formula; space group; system; experiment; functional; remark; average volume per atom [Å³ per atom]
AlAs8B7; #44; -; -; GFN1-xTB (tight binding); doubtful: it relaxed to a cell whose proportions differ from the given one's by over 8%; 16.6
intermetallic TiNbAl2; #65; -; -; PBEsol; -; 16.1
gallium aluminum arsenide GaAl2As3; #44; -1.2% uniaxial strain along [100]; -; MACE-MPA-0 (machine-learned potential); -; 23.4
GeMg2O4; #164; +0.8% uniaxial strain along [11-20]; unstrained GeMg2O4 (Fd-3m): volume 10.01 Å³/atom (diffraction); r2SCAN; -; 11.0
yttrium gallium aluminum nitride YGaAlN3; #8; -1.5% uniaxial strain along [100]; -; PBE; -; 13.0
yttrium chromium boride Y2CrB2; #136; -; -; PBE; -; 17.0
CO4Si; #109; +1.2% uniaxial strain along [110]; -; PBEsol; -; 9.5
SnGeSe2; Cmc21; +2.4% biaxial strain in the (100) plane; -; rev-vdW-DF2; -; 26.9
chromium nitride CrN; #187; -; CrN (Fm-3m): volume 8.92 Å³/atom (diffraction); PBE; -; 8.1
tin carbide Sn3C2; #160; -; -; rev-vdW-DF2; -; 19.8
O4SiSn; #65; +2.4% biaxial strain in the (010) plane; -; rigid-ion Morse (force field); -; 10.5
F4S; #19; -; -; PET-MAD-S 1.6+D3(BJ) (machine-learned potential); doubtful: it relaxed to a cell whose proportions differ from the given one's by over 8%; 14.3